Mn₆BGe₂ (space group P6̄2m, no. 189) was studied in r²SCAN, where its magnetic moment equals 2.1 μB/atom.

Within MS-B86bl, CmSe2 (space group P4/nmm) is found to have a density of states within about 0.2 eV of the Fermi level of 0.172 states/eV per atom, a spin polarisation near the Fermi level of 5.69 % and a largest spin moment on one atom of 6.875 μB.

Within HSE06+D3, CO₂ (space group P4₂/mnm, no. 136) is found to have an electron effective mass of 0.71 m_e.

Within PBEsol, Sc6MoO12 (space group R-3) is found to have a calculated band gap of 2.5 eV.

Within r²SCAN, TiRuRhAl (space group F4̄3m, no. 216) (-2.4% isotropic strain within the (110) plane) is found to have a calculated band gap of 0.0 eV.

Within PET-OMat-S (machine-learned potential), Hf₂FeIr₂NiAl₂ (space group P4̄m2, no. 115) is found to have a bulk modulus of 189 GPa.

VMo₃Se₅Te₃ (space group P3m1, no. 156) was studied in r2SCAN+rVV10, where its formation energy equals -0.4 eV/atom.

Within PET-OMat-S (machine-learned potential), RuPt4NiSi4 (space group Amm2) (remark: without LO-TO splitting) is found to have a highest zone-center phonon of 383 cm-1.

Zr₂HgAl (space group P4/mmm, no. 123) was studied in PBEsol, where its formation energy equals -0.4 eV/atom.

C₂₈H₂₄N₂O₄S₄ (space group P1̄, no. 2) (under 1 GPa) was studied in rVV10 (remark: doubtful: the cell isn't fully relaxed), where its volume equals 9 Å³/atom. Measurements on C28H24N2O4S4 (P-1) at ambient pressure find a volume of 10.78 Å³/atom (296 K, diffraction).

RbSbV₂O₆ (space group I4̄2m, no. 121) (under 6 GPa) was studied in r²SCAN, where its volume equals 11 Å³/atom.

Within PBEsol, Y₂Pt₅P₂ (space group P4/mmm, no. 123) (remark: doubtful) is found to have a density of states within about 0.2 eV of the Fermi level of 0.343 states/eV per atom.